With GLLB-SC, we obtain for the (11-20) facet of ordered CdSe₀.₅Te₀.₅ in P3m1, #156 (8.9 Å thin film) a calculated bandgap energy of 2.7 eV.
Calculations on PbZnSSe in P6₃mc, #186 with HSE06@PBE yield a calculated bandgap energy of 1.2 eV.
With HSE06@PBE, we obtain for the (11-20) facet of InGaAlAs₃ in P3m1, #156 (6.2 Å thin film) a calculated bandgap energy of 1.0 eV.
Calculations on RbBSe₃ in P2₁/c, #14 with PBE yield a calculated bandgap energy of 1.6 eV.
Calculations on a sheet of PbBr₂ in P6₃mc, #186 (number of layers: 2) with LDA (VWN) yield a calculated bandgap energy of 2.5 eV. Experiment gives bulk PbBr2 (Pnma) an optical gap of 3.93 eV (8 K, two-photon excitation spectroscopy).
With r2SCAN, we obtain for the (0001) facet of hcp Cu (4.1 Å thin film) a calculated bandgap energy of 0.0 eV. In the lab, bulk Cu (Fm-3m) shows a band gap of 0 eV (a metal, no gap).
With HSE06, we obtain for a sheet of SnSSe in P3m1, #156 (number of layers: 2) a calculated bandgap energy of 1.5 eV. As measured, SnSSe (alloy, P-3m1) has a band gap of 1.59 eV (nanostructure, diffuse reflectance).
Calculations on SnGeO4 in Cmmm with HSE06@PBE yield a calculated bandgap energy of 2.3 eV.
Calculations on GaTe in R3m, #160 with HSE06@PBE yield a calculated bandgap energy of 0.9 eV. In the lab, GaTe (C2/m) shows a band gap of 1.69 eV.
Calculations on the (11-20) facet of ZnSiN₂ in P3m1, #156 (9.1 Å thin film) with GLLB-SC yield a calculated bandgap energy of 2.6 eV.
With HSE06@PBE, we obtain for the (10-10) surface of 6H-ZnS in P63mc (7.8 Å film) a calculated bandgap energy of 2.0 eV. In experiments on bulk ZnS (6H, P63mc), the band gap is 3.84 eV.
With PBE, we obtain for the (110) facet of cubic InN (8.8 Å thin film) a calculated bandgap energy of 0.5 eV. When bulk InN (zincblende, F-43m) is measured, the band gap is 0.61 eV (direct).